CsKAuAs (Ama2)
functional: PBEsol
directional harmonic mean hole mass ⟨1/m_h*⟩⁻¹: 1.646 mₑ
VRH shear modulus G: 6.81 GPa
Hill-averaged Young's modulus: 18.30 GPa
ν (Hill average): 0.344
longitudinal acoustic velocity (polycrystalline average): 2.241 km/s

PdSrTe (F-43m), lattice fixed to that of CaPdTe
functional: HSE06
computed VBM–CBM gap: 1.40 eV

Ag2KCsO4 (C2)
functional: r²SCAN
remark: without LO-TO splitting
highest Γ-point phonon frequency: 594 cm⁻¹

Sr3BaO4 (Pm-3m)
functional: LDA+SOC
remark: without LO-TO splitting
highest Γ-point phonon frequency: 302 cm⁻¹

Au2CdF8 (C2/m)
functional: rVV10
formation energy: -1.45 eV per atom

AlZn3 (I4/mmm)
functional: PET-OMAD-S (machine-learned potential)
formation energy: 0.02 eV per atom

Pd10ZnHg (C2/m)
functional: HSE06
electronic density of states near the Fermi level (within about 0.4 eV): 0.812 states/eV per atom

wurtzite magnesium telluride
functional: PBEsol
directionally averaged lattice thermal conductivity κ_L at 300 K: 8.574 W/(m·K)
κ_L (⊥ c, 300 K): 8.214 W/(m·K)
phonon thermal conductivity along the c-axis at 300 K: 9.294 W/(m·K)
κ_l,avg (300 K, no isotope scattering): 8.818 W/(m·K)

YRu (P63/mmc)
functional: optB88-vdW
electronic density of states near the Fermi level (within about 0.2 eV): 0.434 states/eV per atom
average Fermi velocity: 6.376 10⁵ m/s

LuRbO2 (R-3m)
functional: HSE06
volume: 18.8 A^3/atom
experiment: volume = 15.98 Å³/atom (diffraction)

ZrAu3NaSe4 (P-43m)
functional: r2SCAN0
computed minimum vertical band gap: 2.013 eV

NaLi5 (P-62m)
functional: PBEsol
mass density: 0.701 g/cm3
average nearest-neighbor distance: 3.129 angstrom
lattice parameter a: 5.509 angstrom
c-axis length: 5.199 angstrom
avg. distance from Na to its 12 NNs: 3.212 angstrom
avg. distance from Li to its 12 NNs: 3.177 angstrom

MnSeF (P3m1)
functional: rVV10
remark: without LO-TO splitting
highest Γ-point phonon frequency: 294 cm⁻¹

SnAuNi (I4/mmm), +1.5% uniaxial deformation along [100]
functional: SevenNet-0 (machine-learned potential)
lowest q = 0 optical phonon frequency ν_opt (minus sign if imaginary): 37.86 cm⁻¹

BaB2ZrS3O3 (P1)
functional: N12
one-third of the trace of the high-frequency dielectric tensor: 4.713
polarization-averaged long-wavelength refractive index: 2.171

VGa3O7 (R3m)
functional: r²SCAN
volume: 11.9 A^3/atom

Al4GaP2As3 (I-4m2), -1.5% uniaxial deformation along [110]
functional: PBEsol
lowest q = 0 optical phonon frequency ν_opt (minus sign if imaginary): 70.77 cm⁻¹
one-third of the trace of the high-frequency dielectric tensor: 9.508
polarization-averaged long-wavelength refractive index: 3.083

PtCuSrGe2 (I-4m2)
functional: HSE06
computed VBM–CBM gap: 0.00 eV

inverse perovskite InTi3N
functional: HSE06
computed VBM–CBM gap: 0.00 eV

VNbF6 (I4/mmm), (001) plane strained biaxially by +4.5%
functional: r²SCAN
volume: 17.7 A^3/atom

Sr3OS2 (P-3m1)
functional: LDA
directional harmonic mean hole mass ⟨1/m_h*⟩⁻¹: 0.550 mₑ
VRH shear modulus G: 38.19 GPa
Hill-averaged Young's modulus: 96.42 GPa
C11: 108.6 GPa
C12: 47.96 GPa

VMgGe (P4/nmm)
functional: r²SCAN
lattice parameter a: 3.827 angstrom
c-axis length: 6.805 angstrom
mass density: 4.928 g/cm3
average nearest-neighbor distance: 2.637 angstrom
distance from vanadium to the closest atom in its first coordination shell: 2.571 angstrom
longest V–neighbour distance in the first coordination sphere: 3.006 angstrom

NbLuSi (P4/nmm), lattice fixed to that of YNbSi
functional: r²SCAN
electronic density of states near the Fermi level (within about 0.2 eV): 0.962 states/eV per atom

GaCu2Zr (P63/mmc)
functional: MACE-MPA-0 (machine-learned potential)
volume: 15.6 A^3/atom

AlAuS2 (C2/c)
functional: PBEsol+D3
volume: 18.2 A^3/atom

TiCu2Ag2S4 (I-42m)
functional: PBEsol
Debye temperature from elastic constants: 289.3 K

rock-salt LiCl (Fm-3m)
functional: PET-OMAD-S (machine-learned potential)
longitudinal acoustic velocity (polycrystalline average): 5.484 km/s
isotropic aggregate V_S: 3.283 km/s
Debye temperature from elastic constants: 427.1 K
experiment: longitudinal speed of sound = 5.26 km/s (NaCl structure, polycrystal, derived from elastic constants and density, VRH average), transverse speed of sound = 3.058 km/s (NaCl structure, polycrystal, derived from elastic constants and density, VRH average), Debye temperature = 422 K

Cu6YSb (P4/mmm)
functional: optPBE-vdW
volume: 16.1 A^3/atom

LiRbTeO4 (I-4)
functional: PET-OMat-S+D3(BJ) (machine-learned potential)
VRH shear modulus G: 13.52 GPa
Hill-averaged Young's modulus: 34.41 GPa
C11: 53.70 GPa
C12: 21.28 GPa
C13: 12.79 GPa
C33: 34.45 GPa

FeRbSe2 (C2/c), (010) plane strained biaxially by +0.8%
functional: HSE06
computed VBM–CBM gap: 2.15 eV

D019 SnTi3 (P63/mmc)
functional: HSE06
electronic density of states near the Fermi level (within about 0.2 eV): 0.800 states/eV per atom

MgSrS2O8 (R-3)
functional: vdW-DF3-opt1
computed minimum vertical band gap: 6.287 eV